crystal & space group & system & experiment & functional & result \\
\hline
cesium rubidium phosphide Cs$_2$RbP$_7$ & Cm, #8 & - & - & HSE06 hybrid DFT & calculated band gap E$_g$ 2.85 eV \\
holmium platinum silicide HoPt$_2$Si & Pnma, #62 & - & - & DFT (PBE) & volume per atom 17.6 Å³/atom \\
BaAlSiH & P3m1, #156 & - & - & r2SCAN meta-GGA & formation energy -0.54 eV per atom \\
strontium cobalt hydride Sr$_2$CoH$_5$ & I4mm, #107 & - & - & r2SCAN meta-GGA & crystal density 3.88 g/cm3; decomposition energy ΔE$_d$ (compound minus competing phases) 36 meV atom⁻¹; cohesive energy per atom 3.03 eV per atom \\
lead tin selenide Pb$_4$SnSe$_5$ & R$\bar{3}$m, #166 & - & - & r2SCAN+rVV10 & incompressibility 54 GPa \\
MgBr$_2$ (magnesium bromide) & P$\bar{3}$m1, #164 & - & - & r2SCAN+rVV10 & magnetic moment 0.00 μ_B/atom \\
rock-salt strontium telluride & - & - & smallest direct gap = 3.6 eV (optical spectroscopy) & HSE06 hybrid DFT & calculated smallest direct band-gap energy E$_g$,dir 3.29 eV \\
MgFeNi2B2 & P62 & - & - & r2SCAN meta-GGA & maximum local moment m$_{max}$ 1.78 Bohr magnetons; μ_0M_s 0.00 T; absolute value of the spin polarization at E$_F$ 0.0 %; energy advantage of parallel spin alignment over the best alternative arrangement -18 meV per magnetic atom \\
lithium europium rhodium nitride LiEu$_2$RhN$_2$ & Pmmm, #47 & - & - & r2SCAN meta-GGA & magnetic moment 2.25 μ_B/atom \\
Al(NO$_3$)(SeO$_3$)·6H$_2$O & R3, #146 & - & - & HSE06 hybrid DFT & calculated band gap E$_g$ 4.20 eV \\
hexagonal LiO & P63/mmc & - & volume = 8.37 Å³/atom (diffraction) & DFT (PBE) & volume per atom 8.3 Å³/atom \\
Co$_2$PtZn$_2$ intermetallic & I4/mmm, #139 & double counting: fixed, kelvin: 600 & - & PBEsol+DMFT at 600 K with a fixed double counting, paramagnetic & paramagnetic DMFT band gap 0.0 eV; m*/m$_{DFT}$ from DMFT 3.3; Sommerfeld coefficient γ per formula unit from DMFT 98.1 mJ/(mol K²); largest persistent on-site moment along one axis in the paramagnetic DMFT solution 1.0 Bohr magnetons; largest equal-time local moment along one axis in DMFT 1.62 Bohr magnetons \\